cubanite (Fe2CuS3) (Pnma) was studied in DFT-PBEsol (remark: it relaxed far from the starting structure), where its lattice constant a equals 5.876 Å, its lattice constant b equals 9.617 Å and its lattice constant c equals 6.308 Å. Experimentally, it has a = 6.234, b = 11.12, c = 6.468 Å (diffraction, on the paper's own axes). Within DFT (LDA), NiLuC2 (Amm2) is found to have a formation energy of -0.41 eV per atom. bixbyite In2O3 was studied in revPBE+D3, where its formation energy equals -1.56 eV per atom. As measured, it has a formation enthalpy of -925.79 kJ/mol (cubic, 298.15 K). calcite-type FeBO3 (R-3c) was studied in r2SCAN+U, where its lattice constant a equals 4.633 Å and its lattice constant c equals 14.535 Å. Measurements on it find a = 4.626, c = 14.496 Å (calcite structure). B19 PdTi (Pmma) was studied in r2SCAN+D4, where its volume equals 15.4 Å³ per atom. Experiment gives PdTi (Pm-3m) a volume of 16.08 Å³/atom (diffraction). Li2B4O7 (I4_1cd) was studied in revPBE+D3, where its electronic permittivity equals 2.65. Within B3LYP, LiAlO2 (P41212) is found to have a formation energy of -3.11 eV per atom. As measured, LiAlO2 (P41212) has a formation enthalpy of -1188.7 kJ/mol (γ, 298.15 K, solution calorimetry). Within LAK, Eu3S4 (I-43d) is found to have a magnetic moment of 2.71 μB per atom. rock-salt AgCl (with r2SCAN cell and atomic positions) was studied in HISS, where its theoretical least direct gap equals 5.30 eV. In the lab, it shows a smallest direct gap of 5.1 eV (roughly, at an unstated temperature, from the absorption edge). tetragonal CsAuBr3 perovskite (I4/mmm) was studied in HSE06+D3, where its volume equals 33.2 Å³ per atom. AlB2-type ScB2 (P6/mmm) was studied in BEEF-vdW, where its isotropic shear modulus equals 198 GPa, its isotropic Young's modulus equals 442 GPa, its isotropic Poisson's ratio equals 0.119, its elastic constant C11 equals 500 GPa, its elastic constant C12 equals 49.3 GPa and its elastic constant C13 equals 69.8 GPa. Measurements on it find a Young's modulus of 480 GPa (experiment quoted from Levchenko et al.). Within LDA+U, rock-salt TmTe (Fm-3m) (4f in valence) is found to have a bulk modulus of 46 GPa. Experiment gives it a bulk modulus of 38 GPa (single crystal, 300 K, from (c11+2c12)/3).